Calculated properties

Q: What does r2SCAN meta-GGA give for ordered ScP$_{0.5}$As$_{0.5}$ in P6$_{3}$/mmc?
A: The K$_{0}$ is 97 GPa.

Q: What does r²SCAN+D3(BJ) give for RbF$_{5}$ in I4$_{1}$/amd (keeping the KF$_{5}$ lattice)?
A: The theoretical direct band gap is 1.371 eV.

Task: estimate the GFN1-xTB (tight binding) result for w-indium nitride (+0.75% (0001) biaxial strain).
Answer: volume 17.6 Å³/atom
In the lab, unstrained InN (P63mc) shows a volume of 15.39 Å³/atom (diffraction).

Task: estimate the GW (G0W0 from PBEsol) result for Li6TaBiO8 in Fmm2 (-3% uniaxial strain along [010]).
Answer: theoretical bandgap energy 4.33 eV

Task: estimate the DFT (PBEsol) result for Zr$_{2}$WAg in P4/mmm.
Answer: theoretical bandgap energy 0.00 eV

Q: What does HSE06 hybrid DFT give for In$_{4}$AlP$_{4}$As in R3m (-1% (11$\bar{2}$0) biaxial strain)?
A: The theoretical bandgap energy is 1.41 eV.

Task: estimate the r²SCAN+D3(BJ) result for Re3S4Se2 in P3m1.
Answer: average DOS within approximately ±0.2 eV of the Fermi level 0.912 states/eV per atom

Q: What does PET-OMat-S+D3(BJ) (machine-learned potential) give for RuAl$_{2}$ in Fddd (uniaxially strained by +2.4% along [010])?
A: The E(ε) − E(0) is 6.428 meV/atom and the uniaxial stress (tension positive) is 6.143 GPa.